Crystal  Symmetry  System  Method  Remark  Result  lab value
beta-SnSe  Cmcm  +2% biaxial strain in the (010) plane, other dimensions held  LDA  -  strain energy Es 9.165 meV/atom; average of the two in-plane principal stresses (tension taken as positive) 2.756 GPa  -
SnSiGe2  Pmm2  -  r2SCAN  doubtful: the k-mesh, or the interpolation on it, may be too coarse  average DOS within approximately ±0.2 eV of the Fermi level 0.339 states/eV per atom  -
delafossite CuRhO₂  -  -0.8% uniaxial strain along [1-100]  GLLB-SC  doubtful  CBM effective mass 0.57 m_0  -
BeCd₂HgTe₄  Pm  -  r²SCAN+D4  -  computed band gap 0.97 eV  -
chalcopyrite MgGeAs₂  -  -  r²SCAN+D3(BJ)  -  hole conductivity effective mass (directional harmonic mean) 0.199 m_0; Hill shear modulus 29.57 GPa; polycrystalline Young's modulus (Hill) 76.70 GPa; elastic constant C11 95.72 GPa; elastic constant C12 46.92 GPa  -
HgBe3S2Se2  Pmm2  -1% biaxial strain in the (010) plane  r2SCAN  -  CBM effective mass 0.30 m_0  -
calcite (CaCO₃)  -  at 6 GPa  PBEsol  -  volume per atom 11.4 Å3/atom  CaCO3 (R-3c) at ambient pressure: volume 12.22 Å³/atom (diffraction)
Ta3Nb3CN5  Cm  -  MACE-MPA-0 (machine-learned potential)  -  volume per atom 10.9 Å3/atom  -
L12 Pt3Zn  Pm-3m  -  PBEsol  -  computed band gap 0.00 eV  -
WMn₂Al  Fm3̄m  -  PBE  -  average DOS within approximately ±0.2 eV of the Fermi level 0.743 states/eV per atom; avg. Fermi velocity vF 2.315 10⁵ m/s; degree of spin polarisation around EF -77.86 %; largest local spin magnetic moment μ_spin 0.619 Bohr magnetons; direction-averaged ωp 3.083 eV; ρ0λ averaged over transport directions 13.30 10⁻¹⁶ Ω m²  -
TiNiGe₂  Pmn2₁  -  r2SCAN  -  volume per atom 14.7 Å3/atom  -
LaScB₂Te₆  R3̄  -  vdW-DF-cx  -  computed band gap 0.78 eV  -
tetragonal Sr₂MgWO₆  -  +2% biaxial strain in the (001) plane  r2SCAN  -  lowest optical phonon frequency at Γ (imaginary shown as negative) -67.50 cm-1  -
Zr₂WAlN₄  Cm  -  r²SCAN+rVV10  doubtful: it includes the strain energy of another functional's geometry  formation energy per atom -1.19 eV/atom  -
SrCaHf2O6  P4/mmm  -  LDA  -  lattice parameter a 5.725 Å; c lattice constant 4.047 Å; crystal density 7.269 g/cm3; mean distance to the closest neighbouring atom 2.191 Å  -
RuNi₃N  C2/m  -  r²SCAN+rVV10  -  average DOS within approximately ±0.2 eV of the Fermi level 0.718 states/eV per atom  -
face-centered cubic Co  -  -  PBE  -  compression modulus 213 GPa  bulk modulus 187 GPa (fcc)
Sr3GaPO7  P63mc  -  PBE  -  volume per atom 16.6 Å3/atom  -
H₂SiMoO₆  R3̄  -  r2SCAN  -  CBM effective mass 1.28 m_0  -
Al₅GaAs₆  P31m  -  PBE  -  lattice parameter a 7.003 Å; c lattice constant 6.648 Å; crystal density 3.848 g/cm3; mean distance to the closest neighbouring atom 2.478 Å  -
CuRu₃  R3̄m  -  SevenNet-l3i5 (machine-learned potential)  -  compression modulus 298 GPa  -
Ba₂LaAsO₆  Fm3̄m  -  SevenNet-0 (machine-learned potential)  -  Hill shear modulus 57.59 GPa; polycrystalline Young's modulus (Hill) 150.5 GPa; Hill-averaged Poisson ratio 0.307; polycrystalline longitudinal sound velocity 5.708 km/s; polycrystalline transverse sound velocity 3.015 km/s; θD^el 404.0 K  -
HfSnO₄  Pmmm  -  LAK  -  hole conductivity effective mass (directional harmonic mean) 1.690 m_0  -
Na  Im3̄m  -  TPSS  -  average DOS within approximately ±0.2 eV of the Fermi level 0.468 states/eV per atom; avg. Fermi velocity vF 10.67 10⁵ m/s  -
HfNb₃S₈  C2/m  -  rev-vdW-DF2  doubtful: it includes the strain energy of another functional's geometry  total energy with respect to the P3̄m1-ordered phase 0.454 meV/atom  -
Mn₂HgSi  P4/mmm  -  PBE  -  volume per atom 14.2 Å3/atom  -
ordered AlAs₀.₅Sb₀.₅  R3m  +0.8% biaxial strain in the (10-10) plane  PBE  -  c lattice constant 20.94 Å; crystal density 3.836 g/cm3; mean distance to the closest neighbouring atom 2.550 Å; distance from antimony to the closest atom in its first coordination shell 2.641 Å; longest Sb bond length in the first coordination shell 2.706 Å; (101̄0) out-of-plane strain -0.506 %  -
Ta3CN2  C2/m  +1% uniaxial strain along [100], other dimensions held  r2SCAN  doubtful: the cell may not be fully relaxed  distance from tantalum to the closest atom in its first coordination shell 2.159 Å; longest Ta bond length in the first coordination shell 2.408 Å  -
NbZrTi₂O₈  Pmm2  -  PBEsol  -  computed band gap 0.00 eV  -
ordered Mg₀.₅Zn₀.₅O  R3m  -  PBEsol  -  volume per atom 11.8 Å3/atom  -
ordered Sc₀.₅In₀.₅N  R3̄m  -  SevenNet-0 (machine-learned potential)  without LO-TO splitting  highest phonon wavenumber at q = 0 (without LO–TO splitting) 532 cm-1  -
Li₇TaO₆  R3  -  LDA  -  volume per atom 8.8 Å3/atom  -